Task: estimate the LDA result for tetragonal La2CuAl (P4/mmm).
Answer: electronic density of states near the Fermi level (within about 0.2 eV) 0.883 states/eV per atom and average vF 3.218 10⁵ m/s

Q: What does PBEsol give for orthorhombic Ba3HfZr2O9 (Cmmm)?
A: The enthalpy of formation is -3.4 eV/atom.

Task: estimate the PBEsol result for In (Im-3m).
Answer: electronic density of states near the Fermi level (within about 0.2 eV) 0.465 states/eV per atom, average vF 14.96 10⁵ m/s, elastic constant C11 42.98 GPa, elastic constant C12 45.33 GPa and elastic constant C44 11.51 GPa

Q: What does PBEsol give for B2 CoFe (Pm-3m) (-3.6% biaxial strain in the (001) plane) (remark: without LO-TO splitting)?
A: The highest optical phonon frequency at Γ is 261 1/cm.

Task: estimate the rev-vdW-DF2 result for trigonal Ge2Au2Te5 (P-3m1) (-2.4% uniaxial strain along [1-100]).
Answer: atomic volume 26 Å^3/atom

Q: What does HSE06 give for Mg2SSe (F-43m)?
A: The calculated band gap is 3.7 eV.

Q: What does HSE06 give for a sheet of WSSe (+1% biaxial strain in its plane) (remark: doubtful)?
A: The electron affinity (EA) is 4.2 eV.

Q: What does PET-OMat-S+D3(BJ) (machine-learned potential) give for a sheet of GaTe (+2.4% biaxial strain in its plane)?
A: The frequency of the lowest Γ-point optical mode (negative values denote imaginary frequencies) is 40.57 1/cm.

Q: What does r2SCAN+D3(BJ) give for ZrSe3 (P21/m) (-1% uniaxial strain along [010])?
A: The unit-cell parameter a is 5.434 Å, the b-axis lattice constant is 3.721 Å, the lattice parameter c is 9.503 Å, the density ρ is 5.719 g/cc, the mean NN distance is 2.537 Å and the d_min(Se–first shell) is 2.347 Å.
Experimentally, ZrSe3 (P21/m) has a = 5.411, b = 3.749, c = 9.44 Å (on the paper's own axes).

Task: estimate the PBEsol result for a nanosheet of InAlO3 (on the lattice of GaAlO3).
Answer: directional harmonic mean hole mass ⟨1/mh*⟩⁻¹ 6.227 m_0

Task: estimate the HSE06@PBE result for monoclinic InGaAl2O6 (Cm) (+3% biaxial strain in the (100) plane).
Answer: calculated band gap 3.9 eV

Q: What does GFN1-xTB (tight binding) give for trigonal Si2CGe (P3m1) (-1.2% uniaxial strain along [0001])?
A: The calculated band gap is 0.0 eV.

Q: What does PBE give for orthorhombic LaMnSi2 (Cmcm) (+2% biaxial strain in the (010) plane, other dimensions held)?
A: The electronic density of states near the Fermi level (within about 0.2 eV) is 0.403 states/eV per atom, the spin polarisation of the electronic states near the Fermi level is -22.77 % and the maximum local spin moment is 2.174 Bohr magnetons.
In experiments on unstrained LaMnSi2 (TbFeSi2 type, Cmcm), the ordered moment is 2.07 μB (for Mn, neutron diffraction).

Q: What does PBEsol give for orthorhombic Hf3ZrS8 (Cmmm)?
A: The density ρ is 6.340 g/cc, the mean NN distance is 2.609 Å, the unit-cell parameter a is 8.087 Å, the b-axis lattice constant is 12.41 Å, the lattice parameter c is 4.611 Å and the average distance from the S site to its 4 nearest neighbors is 2.668 Å.

Task: estimate the PET-OMat-S (machine-learned potential) result for tetragonal SnSi4C5 (I-4m2).
Answer: elastic constant C44 183.0 GPa

Task: estimate the TPSS result for trigonal B2AlP2As (P3m1) (+2.4% uniaxial strain along [0001], other dimensions held).
Answer: E(ε) − E(0) 7.636 meV atom⁻¹ and σ (uniaxial, tension positive) 6.568 GPa

Task: estimate the PBE+D3(BJ) result for MoPtS4 (P-6m2) (+0.8% uniaxial strain along [11-20]).
Answer: electronic density of states near the Fermi level (within about 0.2 eV) 0.536 states/eV per atom, E(ε) − E(0) 0.306 meV atom⁻¹ and σ (uniaxial, tension positive) 0.861 GPa

Task: estimate the PET-OMAD-S+D3(BJ) (machine-learned potential) result for triclinic Na6AsPS4Se4 (P1) (-1% biaxial strain in the (001) plane).
Answer: atomic volume 21 Å^3/atom

Q: What does PET-OMAD-S (machine-learned potential) give for Sc2GaAl2N5 (R3m)?
A: The elastic constant C44 is 43.75 GPa, the Hill-averaged Poisson ratio is 0.322, the polycrystalline longitudinal sound velocity is 8.101 km/s, the polycrystalline shear wave velocity is 4.153 km/s and the Debye temperature (elastic) is 602.8 K.

Task: estimate the PBE result for rhombohedral Cd5Mg3S7Se (R3m).
Answer: calculated minimum direct band gap 1.370 eV

Task: estimate the PBEsol result for monoclinic Li2TaNbO6 (C2/m) (+2.4% uniaxial strain along [100], other dimensions held).
Answer: mean NN distance 1.978 Å, d_min(Nb–first shell) 1.954 Å and maximum first-shell bond length around niobium 2.044 Å

Task: estimate the SevenNet-0 (machine-learned potential) result for rhombohedral Ga4AlNAs4 (R3m).
Answer: atomic volume 21 Å^3/atom

Q: What does PBEsol give for rhombohedral Sn2Ge2SSe3 (R-3m) (+1.6% biaxial strain in the (0001) plane)?
A: The atomic volume is 23 Å^3/atom.

Task: estimate the PET-OMAD-S (machine-learned potential) result for hexagonal LiCo6P4 (P-6m2) (+1.5% biaxial strain in the (10-10) plane).
Answer: E(ε) − E(0) 5.505 meV atom⁻¹ and avg. in-plane stress (+ = tension) 5.303 GPa